Simulation summary

Calculations on the (010) surface of InAlP2 (space group Pmc21) (6.9 Å film) with GGA-PBEsol yield a mean nearest-neighbor separation of 2.413 Å, a slab thickness d between the centres of the outermost atoms of 4.963 Å and a minimum nearest-neighbour distance of 2.389 Å. Calculations on rhombohedral Al2CTe (space group R3m) with GGA-PBEsol (remark: without LO-TO splitting) yield a highest Γ-point phonon frequency of 687 1/cm. With SevenNet-0 (machine-learned potential), we obtain for monoclinic Cd3Pb3Se2STe3 (space group Cm) a shear modulus (VRH average) of 14.77 GPa, a VRH Young's modulus of 39.97 GPa, a highest zone-center phonon frequency of the computed cell of 159.2 1/cm, a PbCdSeTe–PbCdSTe mixing energy (R3m endmembers as reference) of 0.487 meV per atom, a Poisson's ratio νH in the Hill approximation of 0.353 and a polycrystalline longitudinal sound velocity of 2.960 km s⁻¹. Calculations on the (100) surface of AgCuPdSn (space group Pmn21) (9.0 Å film) with PET-MAD-S 1.6 (machine-learned potential) yield a surface energy γ of 0.96 J/m2. Calculations on orthorhombic Mg3SSeTe (100) (space group Imm2) (6.4 Å thin film) with PBE+D3(BJ) (remark: doubtful: it includes the strain energy of another functional's geometry) yield a surface energy γ of 0.65 J/m2. With rev-vdW-DF2, we obtain for a neutral magnesium-site vacancy (V_Mg) (site 2 of 3) in monoclinic SnMgO2 (space group Pm) (cell size N_atoms = 24) an average nearest-neighbor outward relaxation at the defect site of 0.204 Å and a largest displacement magnitude among host-lattice atoms of 0.907 Å. Calculations on a (110) slab of molybdenum (~9 Å thick, outermost Mo replaced by Ti) with GGA-PBE yield a work function Φ of 4.58 eV. With EAM (force field), we obtain for cubic gold (space group Fm-3m) a cell volume per atom of 17.0 A^3/atom. When it is measured, the volume is 16.96 Å³/atom (diffraction). With MACE-MPA-0 (machine-learned potential), we obtain for rhombohedral HgCdAsI (space group R3m) a lowest optical-branch frequency at the BZ center (negative for an imaginary mode) of 19.16 1/cm. With GGA-PBEsol, we obtain for an atomically thin sheet of ordered BiBr0.5ICl1.5 a ΔEf of -0.87 eV per atom. Calculations on In substituting for Mo in a sheet of WMoTe4 (1 in 6) with r2SCAN+rVV10 (remark: doubtful) yield a work function Φ of 4.81 eV. Calculations on a (111) film of YIn3 (about 10 Å thick) with GGA-PBE yield a work function Φ of 3.97 eV. Calculations on an atomically thin sheet of WTaTe2S2 with r²SCAN (remark: doubtful) yield a work function Φ of 5.14 eV. Calculations on trigonal lithium hexafluorohafnate (10-10) (space group P-31m) (17.2 Å thin film) with HSE06@PBE yield an ionization potential (IP) of 10.61 eV. Calculations on orthorhombic ordered Ga0.5Al0.5As (100) (space group Pmn2_1) (8.0 Å thin film) with HSE06@PBE yield an EA of 3.81 eV. Calculations on orthorhombic disilicon dinitride oxide (010) (space group Cmc2_1) (5.5 Å thin film) with GGA-PBE yield a calculated smallest direct gap of 2.768 eV. Calculations on a sheet of r-BN (space group R3m) (3 layers) with DFT-LDA yield a cleavage energy of 0.19 J/m2. Calculations on hafnium on the tantalum site (Hf_Ta) (next to 4 Nb and 4 Ta) in tetragonal ordered Ta0.5Nb0.5 (space group P4/nmm) (x_Hf = 6.25%) with GGA-PBE yield a N(E) within ~0.4 eV of EF of 1.376 states/eV per atom. Calculations on a neutral magnesium-site vacancy (V_Mg) (site 1 of 2) in rhombohedral ordered Mg0.8Zn0.2O (space group R-3m) (cell size N_atoms = 40) with r²SCAN yield a calculated maximum bandgap in the neighbourhood of the Fermi energy of 3.913 eV and a calculated occupied-unoccupied gap of 0.000 eV. With r²SCAN, we obtain for a neutral zirconium-site vacancy (V_Zr) in trigonal ZrHf2CN2 (space group P-3m1) (cell size N_atoms = 24) a N(E) within ~0.4 eV of EF of 0.167 states/eV per atom. With WC, we obtain for Sn2Pb2SiGe5 (space group C2) (remark: doubtful: it includes the strain energy of another functional's geometry) a Sn2Si3Ge5–Sn2Pb3Ge5 mixing energy (C2 endmembers as reference) of 8.387 meV per atom. With GGA-PBEsol, we obtain for Ag (space group R-3m) a cell volume per atom of 16.6 A^3/atom. Measurements on Ag (Fm-3m) find a volume of 17.05 Å³/atom (293 K, diffraction). With GGA-PBE, we obtain for tantalum on the niobium site (Ta_Nb) in orthorhombic scandium orthoniobate (space group Pmc2_1) (1 of 4 replaced) an a-axis lattice constant of 3.349 Å, a cell parameter along the b axis of 5.380 Å, a c-axis lattice parameter of 7.511 Å, a ⟨dNN⟩ (dopant site, 7-fold coordination) of 2.082 Å and an atomic volume change ΔΩ/Ω0 of 0.027 %. Calculations on monoclinic WGeSi (100) (space group C2/m) (8.3 Å thin film) with GGA-PBEsol yield a calculated bandgap of 0.00 eV.